Crystal & Symmetry & System & Functional & Remark & Result & measured \\
\hline
Na2 Nb1 O6 Ta1 & Pmm2 & - & LDA & doubtful: it includes the strain energy of another functional's geometry & ΔE$_f$ -2.89 eV/atom & - \\
Bi1 Cl3 & - & 2D sheet & LDA & - & ionization potential (IP) 7.83 eV & - \\
rock-salt ZrN & Fm-3m & - & PBE & - & elastic stiffness c44 120.4 GPa; VRH Poisson's ratio 0.248; speed of sound (longitudinal, polycrystalline) 7.935 km s⁻¹; speed of sound (shear waves, polycrystal) 4.593 km s⁻¹; elastic Debye temperature θ$_D$ 660.5 K & C44 138 GPa (295 K, neutron scattering), Poisson's ratio 0.25, Debye temperature 515 K (B1, calorimetric, computed per mole of metal atoms only, low-temperature specific heat) \\
Mg3 Sb2 & P-3m1 & - & r2SCAN & - & computed E$_g$ 0.60 eV & band gap 0.82 eV (α, 298 K) \\